How well do first-principles methods describe NaMgBO3 (C2/c)?

Volume. Measurements give 10.02 Å³/atom (295 K, diffraction). Calculations give 9.98 Å³/atom with the RPA on the volume (on PBEsol's orbitals), 9.919 Å³/atom with SevenNet-l3i5+D3(BJ) (machine-learned potential), 9.729 Å³/atom with r2SCAN+rVV10, 9.98 Å³/atom with HSE06, 9.617 Å³/atom with LDA, 10.38 Å³/atom with MACE-MPA-0 (machine-learned potential), 10.34 Å³/atom with PBE, 9.787 Å³/atom with r2SCAN+D3(BJ)-ATM, 9.89 Å³/atom with r2SCAN, 10.33 Å³/atom with CHGNet 0.3.0 (machine-learned potential) and 9.985 Å³/atom with PBEsol.